* Al₂RhRu, (110)-oriented slab, about 10 Å thick: GGA-PBEsol length of lattice vector a 4.202 Å, b 5.951 Å, mean distance to the closest neighbouring atom 2.548 Å, distance between the outermost atomic planes 8.409 Å
* InGaAlN3 (P3m1), Pb substituting for Al (site 1 of 2), 1 in 6: PBEsol0 (remark: doubtful) cell spin magnetic moment 0.500 μB, highest spin magnetic moment among all atomic sites 0.108 μB
* Pd3P2S8 (P-3m1), sheet, 1 layer: PBE+D3(BJ) energy of cleavage 0.43 J/m^2
* orthorhombic ordered Cd₀.₅Mg₀.₅S₀.₅Se₀.₅ (Pmm2): GGA-PBE modulus of rigidity (Hill average) 16.84 GPa, modulus of elasticity (Hill average) 45.39 GPa, ν (Hill average) 0.347, longitudinal acoustic velocity (polycrystalline average) 4.296 km/s, transverse elastic wave velocity in the polycrystal 2.077 km/s, Debye temperature ΘD from the average sound velocity 233.6 K
* Hf3ZrGe2Si6 (C2): PET-OMat-S (machine-learned potential) formation energy -0.48 eV atom⁻¹
* hexagonal Sn₂SbBr(112̄0) surface (P6̄m2), 4.3 Å film: GGA-PBEsol electron affinity 4.22 eV
* hexagonal ReVB₄(112̄0) surface (P6̄m2), 7.1 Å film: GGA-PBEsol mean distance to the closest neighbouring atom 1.860 Å, geometric slab thickness excluding atomic radii 5.602 Å, minimum interatomic distance 1.650 Å
* wurtzite gallium arsenide(112̄0) surface (P6₃mc), 8.0 Å film: HSE06@PBE theoretical band gap 1.99 eV [measured: bulk GaAs (zincblende, F-43m): band gap = 1.42 eV (300 K, spectroscopic ellipsometry)]
* tetragonal ordered Ta₂Se₀.₅S₀.₅ (P4mm): GGA-PBEsol length of lattice vector a 3.330 Å, c lattice constant 9.413 Å
* orthorhombic Al₂CuCo (Pmn2₁): GGA-PBEsol average volume per atom 12.2 A^3/atom
* rhombohedral GaInNSb(112̄0) surface (R3m), 7.8 Å film: PET-OMat-S (machine-learned potential) surface formation energy 0.25 J/m^2
* tetragonal Al₂AgCo (P4/mmm): GGA-PBEsol lowest zone-center optical phonon frequency (negative if imaginary) 90.91 cm⁻¹
* tetragonal ordered Al₀.₇₅In₀.₂₅ (I4/mmm): GGA-PBEsol formation energy 0.13 eV atom⁻¹
* orthorhombic NiPdGeSi (Pmn2₁), arsenic substituting for silicon (As(Si)), 1 in 8: r2SCAN meta-GGA DOS within ~0.4 eV of EF 0.310 states/eV per atom
* monoclinic Sc₄O₃Se₂S (C2), arsenic substituting for selenium (As(Se)), 1 in 8: GGA-PBE length of lattice vector a 10.10 Å, b 5.995 Å, c lattice constant 6.509 Å, average bond length at the dopant site (4 nearest neighbors) 2.688 Å, volumetric strain based on volume per atom 0.046 %
* monoclinic Ag₄NaBr₅ (C2/m): DFT-LDA theoretical band gap 1.00 eV